Calculated properties

Ti2WCo6Ni3 (R3m) by GGA-PBEsol => volume per atom 11.1 A^3/atom
Ce2Cu2O2TeS (Imma) by MACE-MPA-0 (machine-learned potential) => volume per atom 18.0 A^3/atom
CoNi2Sn3 (P-3m1) by GGA-PBEsol => volume per atom 15.3 A^3/atom
Pt5Au (P-62m) by optB88-vdW => volume per atom 16.3 A^3/atom
cubic Heusler Mn3Ga, +2% biaxial strain in the (111) plane by r²SCAN (remark: doubtful) => volume per atom 15.1 A^3/atom
minrecordite (CaZnC2O6) by MACE-MPA-0 (machine-learned potential) => volume per atom 11.2 A^3/atom
GaS (P-3m1) by HSE06+D3 => volume per atom 21.8 A^3/atom; vs measured: GaS (P63/mmc): volume = 21.57 Å³/atom (diffraction)
C2F6Hg2O6S2 (P-1), at 6 GPa by SevenNet-0+D3(BJ) (machine-learned potential) => volume per atom 11.5 A^3/atom; vs measured: C2F6Hg2O6S2 (P-1) at ambient pressure: volume = 15.53 Å³/atom (diffraction)